First-principles data

When Zr3CrSe8 in P-3m1 is calculated with LDA, the magnetic moment is 0.2 μB per atom.
We ran SOGGA11 on Co2B in I4/mcm (+0.5% uniaxial strain along [110]) and found that its magnetic moment is 0.7 μB per atom. When Co2B (I4/mcm) is measured, the net moment is 0.54 μB/atom (at a low temperature, by magnetometry, on a single crystal).
When RuPtCuAl3 in Pmm2 is calculated with GGA-PBEsol, the magnetic moment is 0.1 μB per atom.
We ran HSE on Ni2SiO4 spinel (at 10 GPa) and found that its magnetic moment is 0.6 μB per atom.
We ran LDA on VCo2 in Immm (on the lattice of VPt2) (remark: doubtful) and found that its magnetic moment is 0.6 μB per atom.
We ran HSE on SiMnSe4 in C2/m (+0.5% biaxial strain in the (100) plane) and found that its magnetic moment is 0.5 μB per atom.
We ran HSE03 on U2N2Te in P-3m1 and found that its magnetic moment is 0.8 μB per atom.
We ran SCAN+rVV10 on FeCo7 in P-6m2 and found that its magnetic moment is 1.9 μB per atom.